At the r2SCAN meta-GGA level, monoclinic Zn₄SnSiGe₂P₈ (space group Cm) shows a cell volume per atom of 20.4 Å^3/atom.

At the r2SCAN meta-GGA level, monoclinic Tb₂Fe₂CSi₂ (space group C2/m) shows a cell volume per atom of 15.3 Å^3/atom.

According to r2SCAN meta-GGA, monoclinic BaY₂Se₃ (space group C2/m) has a cell volume per atom of 27.2 Å^3/atom.

According to DFT (PBEsol), orthorhombic Ca₄MgCo₃S₈ (space group Fmm2) has a cell volume per atom of 18.2 Å^3/atom.

According to HSE06 hybrid DFT, gamma-magnesium orthogermanate has a cell volume per atom of 10.0 Å^3/atom. In experiments on it, the volume is 10.01 Å³/atom (diffraction).

According to EAM (force field), tetragonal Ta₄Co₅ (space group I4/mmm) has a cell volume per atom of 13.4 Å^3/atom.

At the PET-OMat-S (machine-learned potential) level, monoclinic Co₅Cu₂ (space group C2/m) shows a cell volume per atom of 11.1 Å^3/atom.

According to PET-OMAD-S (machine-learned potential), cubic Rb₂NbI₆ (space group Fm-3m) has a cell volume per atom of 39.2 Å^3/atom.